- Nb6AlP (Pm-3, no. 200): PET-OMAD-S (machine-learned potential) softest optical mode frequency at q = 0 (negative if unstable) 91.86 1/cm
- ordered Mg0.5Zn0.5Se (P-4m2, no. 115): PBEsol softest optical mode frequency at q = 0 (negative if unstable) 71.52 1/cm, average high-frequency dielectric constant 5.935, polarization-averaged long-wavelength refractive index 2.436
- SrPtSb (P-6m2, no. 187), biaxial ε_∥ = +0.75%, (0001) plane: PBE softest optical mode frequency at q = 0 (negative if unstable) 69.37 1/cm
- KYAg8 (C2/m, no. 12): PBE softest optical mode frequency at q = 0 (negative if unstable) 13.38 1/cm
- YAlO3 (R-3c), +2.25% shear strain between [0001] and [1-100]: PBEsol softest optical mode frequency at q = 0 (negative if unstable) -35.81 1/cm, average high-frequency dielectric constant 4.279, polarization-averaged long-wavelength refractive index 2.068; vs measured: unstrained YAlO3 (Pnma): refractive index = 1.97 (mean index); unstrained YAlO3 (orthorhombic distorted perovskite (Pbnm), Pnma): electronic permittivity = 3.677 (single crystal, along a, 300 K, spectroscopic ellipsometry)
- CO2 (carbon dioxide) (C2221, no. 20): PET-OMAD-S (machine-learned potential) softest optical mode frequency at q = 0 (negative if unstable) -126.2 1/cm
- Fe2PtPd9 (P4/mmm, no. 123): PET-OMat-S (machine-learned potential) softest optical mode frequency at q = 0 (negative if unstable) 69.28 1/cm
- MoTiN2 (P-6m2, no. 187): PET-MAD-S 1.6 (machine-learned potential) softest optical mode frequency at q = 0 (negative if unstable) 192.5 1/cm
- La2SSe2 (P-6m2): PET-MAD-S 1.6+D3(BJ) (machine-learned potential) softest optical mode frequency at q = 0 (negative if unstable) -70.41 1/cm
- InAgO (Cmme, no. 67): MACE-MPA-0 (machine-learned potential) softest optical mode frequency at q = 0 (negative if unstable) -55.53 1/cm
- MgCdZnO3 (P3m1, no. 156), biaxial ε_∥ = +2%, (11-20) plane: PBEsol softest optical mode frequency at q = 0 (negative if unstable) 89.10 1/cm
- L12 LuGa3, uniaxial strain ε = +1.5% along [111]: BLYP softest optical mode frequency at q = 0 (negative if unstable) 43.00 1/cm
- RuNiCoAl2 (I4mm, no. 107): MACE-MPA-0 (machine-learned potential) softest optical mode frequency at q = 0 (negative if unstable) 140.9 1/cm
- gray antimony (Sb), uniaxially strained by +2% along [11-20], zero transverse strain: PET-OMAD-S (machine-learned potential) softest optical mode frequency at q = 0 (negative if unstable) 86.35 1/cm
- CdMg2Bi2 (P-3m1, no. 164): LDA softest optical mode frequency at q = 0 (negative if unstable) 51.08 1/cm
- CdI2-type hafnium diselenide, biaxial ε_∥ = -1.5%, (0001) plane: r2SCAN+rVV10 softest optical mode frequency at q = 0 (negative if unstable) 104.1 1/cm